{"compound": "B20 PtAl", "method": "sX-LDA", "theoretical electronic band gap [eV]": 0.0, "experiment": "band gap = 0 eV (cubic chiral B20 (FeSi type), metallic, no gap)"}
{"compound": "ZnGeSe", "space_group": "P3m1", "method": "rev-vdW-DF2", "theoretical electronic band gap [eV]": 0.0}
{"compound": "ZrTi₂Pt₃Si₃", "space_group": "No. 156", "system": "(0001)-plane biaxial strain: +2%, cell clamped out of plane", "method": "GLLB-SC", "theoretical electronic band gap [eV]": 1.5}
{"compound": "C₂₀H₁₈", "space_group": "No. 5", "system": "under 1.5 GPa", "method": "HSE06+D3(BJ)", "theoretical electronic band gap [eV]": 3.7}
{"compound": "V2W2S7Te", "space_group": "P3m1", "method": "OFR2", "theoretical electronic band gap [eV]": 0.0}
{"compound": "BaCaZr₂O₆", "space_group": "No. 123", "method": "MS2", "theoretical electronic band gap [eV]": 3.6}
{"compound": "Ta₃SnGe₅", "space_group": "No. 5", "method": "DFT-HSE06", "theoretical electronic band gap [eV]": 0.0}
{"compound": "ordered Cd₀.₂₅Hg₀.₇₅S", "space_group": "No. 160", "system": "under uniaxial strain of -2.4% in the [112̄0] direction", "method": "DFT-r2SCAN", "remark": "doubtful: the gap is so narrow that the bands may be crossed or inverted", "theoretical electronic band gap [eV]": 0.0}
{"compound": "ordered Zr₀.₅Ti₀.₅Pd", "space_group": "No. 123", "system": "-1% equibiaxial strain in (001)", "method": "DFT-HSE06", "theoretical electronic band gap [eV]": 0.0}
{"compound": "CuP2MoSe6", "space_group": "C2", "method": "B3PW91", "theoretical electronic band gap [eV]": 1.5}
{"compound": "Ti₂TaSiGe₅", "space_group": "No. 5", "method": "rev-vdW-DF2", "theoretical electronic band gap [eV]": 0.0}
{"compound": "wurtzite-stannite copper zinc silicon selenide", "method": "SOGGA11-X", "theoretical electronic band gap [eV]": 3.7, "experiment": "band gap = 2.2 eV (wurtz-stannite, indirect, E parallel to c, extrapolated to 0 K)"}